DFT results

crystal & symmetry & method & remark & calculated bandgap energy [eV] & experimental value \\
\hline
BaNaSb & P-62m & G0W0 with spin-orbit coupling & - & 1.6 & - \\
α-bismuth selenide & - & HSE & - & 0.8 & band gap 0.27 eV (tetradymite, 298 K) \\
RbCuO2 & Cmcm & HSE & - & 3.0 & - \\
SrSeBr & P21/c & r²SCAN & - & 1.7 & - \\
Au$_{3}$Ag$_{5}$S$_{4}$ & R-3m & HSE & - & 1.9 & - \\
NaGeP & P6$_{3}$mc & HSE & - & 1.1 & - \\
Ti$_{2}$Lu$_{3}$Na$_{7}$O$_{12}$ & C2/m & HSE & - & 4.5 & - \\
MgRbHF$_{2}$ & P6$_{3}$/mmc & r²SCAN+rVV10 & - & 5.2 & - \\
alpha-MnS & Fm-3m & HSE & - & 2.9 & - \\
ZnMg & Pmma & r²SCAN & - & 0.0 & band gap 0 eV (oP4 (AuCd type), a metal, no gap) \\
InPS$_{4}$ & I-4 & evGW0 & - & 3.9 & band gap 3.44 eV \\
Sn$_{3}$SeI$_{2}$Br$_{2}$ & P-3m1 & HSE & - & 1.3 & - \\
CuHoAs$_{2}$ & P4/nmm & HSE & 4f levels left out & 0.0 & - \\
orthorhombic magnesium silicon nitride & - & HSE & - & 5.5 & band gap 5.6 eV (wurtzite-type superstructure, orthorhombic, powder, X-ray absorption and emission spectroscopy) \\
TlAuCl4 & P-1 & HSE & - & 2.1 & - \\
CaBr$_{2}$O$_{4}$ & Fddd & HSE & - & 2.9 & - \\
VAu$_{3}$Te$_{4}$ & P-43m & HSE & - & 1.0 & - \\
AlV$_{4}$C$_{3}$ MAX phase & - & r²SCAN & - & 0.0 & - \\
SnGeSe$_{3}$ & Cmc2$_{1}$ & HSE06 with spin-orbit coupling & - & 1.6 & - \\
lithium niobate-type magnesium titanate & - & GGA-PBEsol & - & 3.5 & MgTiO3 (geikielite, R-3): band gap 3.7 eV \\
Li$_{5}$AsS$_{4}$Cl$_{2}$ & Amm2 & DD-r²SCANH with spin-orbit coupling & - & 4.1 & - \\
CsHf(OH)$_{5}$ & P$\bar{1}$, #2 & HSE & - & 6.4 & - \\
InSr$_{2}$ & I4/mmm & GGA-PBEsol & - & 0.0 & - \\
Ba2Sr2Ti3GeO12 & R-3m & DD-RSH-CAM with spin-orbit coupling & - & 4.6 & - \\